Simulation summary

BaPtTeS6 (space group P-31c); DFT (r2SCAN); me* 2.02 mₑ
Sn4Ge4SeSTe6 (space group Pm), +2% biaxial strain in the (001) plane; DFT (r2SCAN); energy relative to the unstrained structure 0.512 meV atom⁻¹; mean in-plane stress (negative in compression) -0.383 GPa
ScInN2 (space group No. 156); AM05 (remark: doubtful: it includes the strain energy of another functional's geometry); formation energy -0.82 eV atom⁻¹
Pt3WSe8 (space group No. 12); rSCAN (remark: doubtful: it includes the strain energy of another functional's geometry); formation energy -0.33 eV atom⁻¹
CHBr3 (space group No. 173), at 3 GPa; DFT (LDA); volume per atom 18.4 Å³ per atom
PN2Br5 (space group P1); r2SCAN+D4; directional harmonic mean hole mass ⟨1/mh*⟩⁻¹ 1.769 mₑ
AlB3P3As (space group Cm); DFT (r2SCAN); volume per atom 14.3 Å³ per atom
NiTi2Si2 (space group No. 127), on the lattice of Ti2IrSi2; DFT (LDA); D(E) averaged from about 0.2 eV below to about 0.2 eV above EF 0.585 states/eV per atom
TiNiCoTa (space group No. 216); MS2 (remark: doubtful: the cells may be in different spin or electronic states, so their differences needn't come from the stated change); volume per atom 13.9 Å³ per atom
AgAu2Sb (space group No. 123); PET-OMat-S (machine-learned potential); lowest Γ-point phonon frequency excluding acoustic modes (imaginary reported as negative) 51.04 1/cm
CH6BF4N3 (space group No. 160), at 1 GPa; HISS; calculated smallest valence-to-conduction band gap at the same k-point 8.296 eV [experiment: CH6BF4N3 (R3m) at ambient pressure: optical gap = 6.42 eV (UV transmission cut-off edge)]
Cd3Mg3S4Se2 (space group No. 156); PET-OMAD-S (machine-learned potential); volume per atom 24.8 Å³ per atom
ZnCa2AsSb (space group No. 36); DFT-PBEsol (remark: doubtful: the gap is so narrow that the bands may be inverted); directional harmonic mean hole mass ⟨1/mh*⟩⁻¹ 0.193 mₑ
CoCaSb2 (space group No. 129); PBEsol+SOC; magnetic moment per atom 0.14 Bohr magnetons per atom
ScSiO (space group No. 166), on the lattice of YSiO; GW (G0W0@r2SCAN); calculated smallest valence-to-conduction band gap at the same k-point 1.407 eV; median photon energy hν for optical transitions 3.838 eV
V2FeSi2 (space group No. 127); DFT (r2SCAN); magnetic moment per atom 0.56 Bohr magnetons per atom
Cd4MgLi3 (space group No. 115); PET-OMAD-S (machine-learned potential); formation energy -0.25 eV atom⁻¹
Cs2K3AuO2Te (space group P-4m2); DFT (LDA); calculated smallest valence-to-conduction band gap at the same k-point 1.323 eV
BiLaBa2O6 (space group No. 12); DFT-PBEsol; bulk modulus 114 GPa
Ge7Si4C3 (space group No. 160), +0.8% biaxial strain in the (0001) plane; GFN1-xTB (tight binding); D(E) averaged from about 0.4 eV below to about 0.4 eV above EF 0.132 states/eV per atom
Ta4ZrTe10 (space group R3m); N12 (remark: doubtful: it includes the strain energy of another functional's geometry); formation energy -0.43 eV atom⁻¹
Ir2YGe2 (space group No. 129); PET-OMat-S (machine-learned potential); elastic stiffness coefficient c44 44.64 GPa; Poisson's ratio νH in the Hill approximation 0.368; longitudinal wave velocity of the polycrystalline aggregate 4.412 km s⁻¹; speed of sound (shear waves, polycrystal) 2.018 km s⁻¹; Debye temperature (elastic) 257.9 K
FeCo4Pt (space group F-43m); PBEsol+DMFT; maximum PM-phase persistent d-shell moment 2.588 μB; largest instantaneous d-shell moment m_inst 2.817 μB
YCa3 (space group No. 65), at 2 GPa; GAM; volume per atom 36.1 Å³ per atom
Cu2HgSbS4 (space group No. 121); PET-MAD-S 1.6 (machine-learned potential) (remark: without LO-TO splitting); top zone-centre optical mode 276 1/cm
Sn2PSe2 (space group No. 166), +0.8% uniaxial strain along [11-20]; r2SCAN+D3(BJ); calculated Eg 0.00 eV
Sn2HgMgSb4 (space group No. 82); DFT (r2SCAN); formation energy -0.10 eV atom⁻¹
ZnCu6O8 (space group No. 225), -1.5% uniaxial strain along [111]; DFT-PBEsol; calculated Eg 0.00 eV
AlZr3O (space group No. 63), +1.5% biaxial strain in the (001) plane; HSE12; volume per atom 17.3 Å³ per atom
Ru2SrSe6 (space group No. 162); AM05; formation energy -0.47 eV atom⁻¹
Cs2PF6 (space group No. 225); AM05 (remark: doubtful: it includes the strain energy of another functional's geometry); formation energy -2.51 eV atom⁻¹
NbBiBa2O6 (space group No. 12); DFT (r2SCAN); Hill shear modulus 44.55 GPa; VRH Young's modulus 120.3 GPa; Poisson's ratio νH in the Hill approximation 0.351; longitudinal wave velocity of the polycrystalline aggregate 5.231 km s⁻¹; speed of sound (shear waves, polycrystal) 2.509 km s⁻¹